## tetragonal Li₂ZnGeTe₄ [I-42m]
r²SCAN results
ΔHf: -0.6 eV per atom

## TaMoN [P4/nmm]
optPBE-vdW results
density of states N(E) averaged over approximately EF ± 0.2 eV: 0.271 states/eV per atom

## orthorhombic TiWCoCu [Pmmm], +2% strain along [001], no Poisson relaxation
r²SCAN results
mean distance to the closest neighbouring atom: 2.588 Å
minimum distance from Ti to its nearest neighbors: 2.588 Å
longest Ti bond length in the first coordination shell: 2.748 Å

## rhombohedral Sc₂SbAs [R-3m]
PET-OMAD-S (machine-learned potential) results
cell volume per atom: 22 Å³/atom

## Cs3KRb2Au3Cl3 [Cm]
r²SCAN results
remark: without LO-TO splitting
top zone-centre optical mode: 120 cm-1

## trigonal LiTlZrF₆ [P312], ε_biax = -1.5% in the (0001) plane
HSE results
calculated smallest direct gap: 6.802 eV

## AlAs [P42/mnm], -2.4% uniaxial strain along [110]
r²SCAN results
cell volume per atom: 24 Å³/atom
measured: unstrained AlAs (F-43m): volume 22.67 Å³/atom (diffraction)

## Ba4AsBr5 [Immm]
HSE results
ΔHf: -2.2 eV per atom

## tetragonal Au₂CdSiSe₄ [I-42m]
HSE results
ΔHf: -0.3 eV per atom

## monoclinic In₂Sb₂Te₅Se [Pm]
BEEF-vdW results
cell volume per atom: 34 Å³/atom

## trigonal NbWSiC₃ [P3m1], ε_biax = +0.8% in the (10-10) plane
GGA-PBEsol results
minimum optical phonon frequency ω_min at the Γ point (imaginary modes negative): 81.47 cm-1

## rhombohedral Pb₃Sn₂SeTe₄ [R-3m], ε_biax = +0.8% in the (11-20) plane
GGA-PBEsol results
remark: without LO-TO splitting
top zone-centre optical mode: 134 cm-1

## trigonal RaPbSeO₆ [P312], constrained to the RaPbTeO₆ lattice
GGA-PBEsol results
remark: without LO-TO splitting
top zone-centre optical mode: 612 cm-1

## orthorhombic CsAuCdSe₂ [Cmme]
GGA-PBEsol results
remark: without LO-TO splitting
top zone-centre optical mode: 233 cm-1

## W3Sn [Pm-3n]
HSE results
cell volume per atom: 17 Å³/atom

## tetragonal LaAuZnGa₂ [I-4m2]
GGA-PBEsol results
cell volume per atom: 20 Å³/atom

## tetragonal Cu₂SiO₄ [I-42d], ε_biax = +1.6% in the (001) plane
r²SCAN+D4 results
calculated E_gap: 0.0 eV

## AcLaTl2S4 [P2/m]
HSE results
mean S–neighbor distance (6 nearest neighbors): 3.136 Å

## tetragonal BaCa₄Cd [P4/mmm], ε_biax = +3% in the (001) plane
AM05 results
cell volume per atom: 38 Å³/atom

## orthorhombic LaAg₃Au [Imm2]
PET-OMat-S (machine-learned potential) results
cell volume per atom: 22 Å³/atom

## rutile HfO₂, ε_biax = +1% in the (001) plane
HSE results
calculated E_gap: 5.5 eV
measured: unstrained HfO2 (phase not stated): band gap 5.5 eV (bulk)

## hexagonal WP [P6₃/mmc], relaxed from the NiAs structure type
HSE results
calculated E_gap: 0.0 eV
measured: WP (B31, Pnma): band gap 0 eV (a metal, no gap)

## LiNbO3-type ZnSnO3 [R3c], +0.75% uniaxial strain along [0001]
DD-r²SCANH results
calculated E_gap: 4.1 eV
measured: unstrained ZnSnO3 (R3c): band gap 3.4 eV

## Cd3ZnS3Te [R3m]
LC-ωPBE results
remark: without LO-TO splitting
top zone-centre optical mode: 297 cm-1

## rhombohedral Cd₃HgS₂Se₂ [R3m]
GGA-PBEsol results
minimum optical phonon frequency ω_min at the Γ point (imaginary modes negative): 21.81 cm-1

## tetragonal MoPt₂Ag [P4/mmm]
HSE results
density of states N(E) averaged over approximately EF ± 0.2 eV: 0.411 states/eV per atom
average electron speed at the Fermi level: 6.594 10⁵ m/s

## In3AlSbP3 [Pmm2]
GGA-PBEsol results
calculated E_gap: 0.5 eV

## orthorhombic Zr₂AuCu [Cmmm]
r²SCAN results
minimum optical phonon frequency ω_min at the Γ point (imaginary modes negative): 71.17 cm-1

## tetragonal GeP
r²SCAN results
density of states N(E) averaged over approximately EF ± 0.2 eV: 0.193 states/eV per atom
average electron speed at the Fermi level: 15.49 10⁵ m/s
direction-averaged Drude plasma frequency: 8.232 eV
intraband plasma energy for polarisation parallel to the basal plane: 9.843 eV
c-axis unscreened plasma energy: 3.086 eV
orientation-averaged ρλ product: 11.27 10⁻¹⁶ Ω m²

## orthorhombic Zr₂VB₄ [Immm], ε_biax = +2.4% in the (001) plane
r²SCAN+rVV10 results
cell volume per atom: 11 Å³/atom

## orthorhombic BAl₃P₃As [Pmm2]
r²SCAN results
ΔHf: -0.4 eV per atom

## trigonal TaNb₃VN₅ [P3m1]
PET-OMat-S (machine-learned potential) results
cell volume per atom: 11 Å³/atom